Simulation summary

Compound & Symmetry & System & Method & Volume per atom [Å^3/atom] & measured \\
\hline
cubic palladium sulfide (PdS) & Fm$\bar{3}$m, #225 & - & GGA-PBE & 16.1 & PdS (P42/m): volume 17.07 Å³/atom (diffraction) \\
trigonal ordered Ge$_{0.5}$SiSn$_{0.5}$C & P3m1, #156 & under biaxial strain of +0.75% in the (0001) plane & GGA-PBEsol & 15.7 & - \\
orthorhombic CrMn$_2$GaN & Pmm2, #25 & - & SevenNet-l3i5 (machine-learned potential) & 10.9 & - \\
hexagonal KGeAsCl$_2$ & P$\bar{6}$m2, #187 & at a pressure of 1.5 GPa & MACE-MPA-0 (machine-learned potential) & 28.7 & - \\
tetragonal CaHfCd$_6$ & P4/mmm, #123 & ε_[100] = +1.6%, uniaxial & PET-OMat-S (machine-learned potential) & 23.3 & - \\
tetragonal ordered Zn$_{0.5}$Cd$_{0.5}$Te & P$\bar{4}$m2, #115 & - & GGA-PBE & 32.8 & - \\
CsRb4 & C2/m & - & LDA & 80.9 & - \\
rhombohedral ordered CdS$_{0.5}$Se$_{0.5}$ & R$\bar{3}$m, #166 & - & r²SCAN & 21.7 & - \\
ScYN2 & P4/mmm & - & MACE-MPA-0 (machine-learned potential) & 13.3 & - \\
rhombohedral Pt$_3$NiAl$_4$ & R3, #146 & under biaxial strain of +1% in the (0001) plane & GGA-PBEsol & 14.0 & - \\
tetragonal Mg$_2$GeTiO$_6$ & P4/mmm, #123 & - & GGA-PBEsol & 10.5 & - \\
tetragonal BaMnAsBi & I4/mmm, #139 & - & PET-OMat-S (machine-learned potential) & 29.6 & - \\
tetragonal Ge$_2$HfSnO$_6$ & I4/m, #87 & - & MACE-MPA-0 (machine-learned potential) & 13.0 & - \\
rhombohedral V$_2$Nb$_2$MoC$_5$ & R$\bar{3}$m, #166 & - & LDA & 9.9 & - \\
trigonal ordered Ga$_{0.5}$Al$_{0.5}$P & P3m1, #156 & - & LDA & 20.1 & - \\
CuPt-ordered GaP$_{0.5}$As$_{0.5}$ & R3m, #160 & R3m chemical order, 50% hetero-pairs & PET-MAD-S 1.6 (machine-learned potential) & 21.5 & - \\
trigonal Ge$_2$Si$_9$C & P3m1, #156 & - & PET-MAD-S 1.6 (machine-learned potential) & 18.9 & - \\
orthorhombic NbMo & Cmmm, #65 & - & GGA-PBE & 16.8 & - \\
NiMoP2 & P63/mmc & - & LDA & 12.9 & - \\
KInHf2Se6 & Amm2 & at 6 GPa & GGA-PBEsol & 24.1 & - \\
InGaS3 & P63/mmc & - & PET-OMAD-S (machine-learned potential) & 20.9 & - \\
B2 AlPd & Pm-3m & - & GGA-PBE & 14.7 & - \\
chalcopyrite magnesium silicon phosphide & - & under biaxial strain of +1.5% in the (001) plane & PET-OMAD-S (machine-learned potential) & 20.8 & unstrained MgSiP2 (I-42d): volume 20.65 Å³/atom (diffraction) \\
rosiaite-type nickel antimonate & - & - & GGA-PBEsol & 11.3 & - \\